First-principles data

- zinc oxide (ZnO₂) (space group P4₂/mnm, tetragonal): PET-OMAD-S (machine-learned potential) volume 10.2 Å³/atom
- LaSeH (space group P-6m2, hexagonal): BEEF-vdW volume 20.3 Å³/atom
- rubidium lead selenide (Rb₂PbSe₂) (space group Ibam, orthorhombic): DFT (PBEsol) volume 38.7 Å³/atom
- zinc-blende HgS, -0.75% isotropic strain within the (001) plane: MACE-MPA-0 (machine-learned potential) volume 27.0 Å³/atom [expt.: unstrained HgS (F-43m): volume 25.05 Å³/atom (diffraction)]
- yttrium copper sulfide (Y₂Cu₂S₅) (space group P4₂/m, tetragonal): HSE06 hybrid DFT volume 20.1 Å³/atom
- Ag-Cu-Au compound Ag₅Cu₂Au (space group Pmm2, orthorhombic): DFT (PBEsol) volume 15.5 Å³/atom
- YScGe2O7 (space group C2): DFT (PBEsol) volume 13.0 Å³/atom
- YBO2Se (space group Cmc21), +1.2% uniaxial strain along [010]: DFT (PBEsol) volume 19.3 Å³/atom
- C₄O₂Se₄ (space group P2₁/c, monoclinic), +0.75% isotropic strain within the (010) plane: HSE06+D3 volume 20.6 Å³/atom
- ZnSiSbAs (space group I212121): r2SCAN meta-GGA volume 24.4 Å³/atom
- CsRbSnF6 (space group P312): HSE06 hybrid DFT volume 24.2 Å³/atom
- V (space group Im-3m, cubic): EAM (force field) volume 13.9 Å³/atom [expt.: volume 13.88 Å³/atom (diffraction)]
- magnesium cadmium zinc oxide (MgCd₂Zn₂O₅) (space group P1, triclinic), Cm configuration: r2SCAN meta-GGA volume 13.5 Å³/atom
- ordered IrI₂.₅Br₀.₅ (space group Cm, monoclinic): rVV10 volume 32.6 Å³/atom
- indium antimonide (InSb) (space group Cmcm, orthorhombic), +1% isotropic strain within the (100) plane: r2SCAN meta-GGA volume 29.2 Å³/atom [expt.: unstrained InSb (F-43m): volume 33.98 Å³/atom (diffraction)]
- calcium lanthanum iridium arsenide (CaLaIr₄As₄) (space group P4/mmm, tetragonal), +4.5% isotropic strain within the (001) plane: DFT (PBEsol) volume 19.1 Å³/atom